Calculated properties

[r2SCAN] ZrNiSi in Pnma, axes b < a < c: unit cell dimension a = 6.467 Å, length of lattice vector b = 3.800 Å, unit-cell parameter c = 7.250 Å; vs expt.: a = 6.47, b = 3.815, c = 7.263 Å (quoted from experiment, on the paper's own axes)
[PBEsol] rutile-based superlattice of TiO2 and GeO2 layered parallel to the (001) plane, 1 and 1 cation planes in turn, stress-free, space group Cmmm, the ideal rutile cell's axes a ≤ b (remark: not checked against measurements): unit-cell dimension a = 4.536 Å, length of lattice vector b = 4.536 Å, unit cell parameter c = 2.890 Å, V_cell/Z = 29.73 Å^3, maximum absolute deviation of the lattice angles α, β, γ from 90° = 0.2 °
[LDA] layered hexagonal (held flat) Al0.67Sc0.33N with Ga on 8.33% of the cation sites, clamped to the wurtzite phase's (0001) plane at -2% biaxial strain, one quasi-random Al28Sc16Ga4N48 cell (remark: not checked against measurements): a-axis length = 3.183 Å, c lattice parameter = 4.544 Å
[r2SCAN] ZrO2:La (Pca2₁, 6.25% cation-site substitution, 1.56% of O sites vacant for charge balance), (001) film at -3% biaxial strain, one quasi-random Zr30La2O63 cell (remark: not checked against measurements): a-axis length = 5.157 Å, unit-cell dimension along the b axis = 4.946 Å, c lattice parameter = 5.255 Å
[r2SCAN] polar orthorhombic (Pca21) HfO2 with Y on 12.5% of the cation sites, Si on 6.25% of the cation sites and compensating vacancies on 3.12% of the O sites, stress-free, one quasi-random Hf26Y4Si2O62 cell (remark: not checked against measurements; the polar phase is strongly distorted): a-axis length = 5.300 Å, unit-cell dimension along the b axis = 5.073 Å, c lattice parameter = 5.114 Å
[LDA] rutile TiO2 with 1 Sc for Ti and 1 interstitial Li in 8 formula units, lowest arrangement found, stress-free, space group P-1, the ideal rutile cell's axes a ≤ b (remark: not checked against measurements): unit-cell dimension a = 4.554 Å, length of lattice vector b = 4.692 Å, unit cell parameter c = 2.934 Å, V_cell/Z = 31.34 Å^3, maximum absolute deviation of the lattice angles α, β, γ from 90° = 0.9 °
[r2SCAN] Sn2Ni2La in #139: unit cell dimension a = 4.465 Å, unit-cell parameter c = 10.446 Å; vs expt.: a = 4.461, c = 10.19 Å (CeAl2Ga2 type)
[r2SCAN] wurtzite GaN with 25% Mg and 8.33% W on the cation sublattice, stress-free, one quasi-random Ga32Mg12W4N48 cell (remark: not checked against measurements): a-axis length = 3.259 Å, c lattice parameter = 5.227 Å
[r²SCAN+rVV10] perovskite compound CaTiO3, (111) film clamped to the lattice of SrRuO3, space group Pc, pseudocubic axes a ≤ b ≤ c (remark: not checked against measurements): unit-cell dimension a = 3.844 Å, length of lattice vector b = 3.844 Å, unit cell parameter c = 3.871 Å, V_cell/Z = 57.13 Å^3, average M–X–M angle between connected octahedra = 154.3 °, maximum absolute deviation of the lattice angles α, β, γ from 90° = 2.0 °
[r2SCAN] Al12Mo in #204: unit cell dimension a = 7.538 Å; vs expt.: a = 7.573 Å (powder diffraction)
[LDA] rs-MgO (16-f.u. supercell, 6 Mg replaced with Be), lowest arrangement found, stress-free, space group P1, pseudocubic axes a ≤ b ≤ c (remark: not checked against measurements; the rock-salt cell is probably only metastable; the rock-salt cell is far from its ideal form): unit-cell dimension a = 4.157 Å, length of lattice vector b = 4.165 Å, unit cell parameter c = 4.324 Å, V_cell/Z = 18.55 Å^3, maximum absolute deviation of the lattice angles α, β, γ from 90° = 7.6 °
[LDA] layered hexagonal AlN co-doped with 25 cat% Zn and 25 cat% Hf, held flat, stress-free, one quasi-random Al24Zn12Hf12N48 cell (remark: not checked against measurements): a-axis length = 3.421 Å, c lattice parameter = 4.342 Å
[r2SCAN] wurtzite AlN with Ca on 16.7% of the cation sites and Hf on 16.7% of the cation sites, (0001) film at +2% biaxial strain, one quasi-random Al32Ca8Hf8N48 cell (remark: not checked against measurements): a-axis length = 3.369 Å, c lattice parameter = 5.047 Å
[HSE06] wurtzite GaN with Lu on 16.7% of the cation sites, stress-free, one quasi-random Ga40Lu8N48 cell (remark: not checked against measurements): a-axis length = 3.277 Å, c lattice parameter = 5.238 Å
[PBEsol] Ge-substituted Pca2₁ ZrO2, 6.25% of cation sites, (001) film at +2% biaxial strain, one quasi-random Zr30Ge2O64 cell (remark: not checked against measurements): a-axis length = 5.385 Å, unit-cell dimension along the b axis = 5.133 Å, c lattice parameter = 4.999 Å
[r²SCAN+rVV10] wurtzite GaN with 8.33% Zn and 8.33% Hf on the cation sublattice, stress-free, one quasi-random Ga40Zn4Hf4N48 cell (remark: not checked against measurements): a-axis length = 3.220 Å, c lattice parameter = 5.191 Å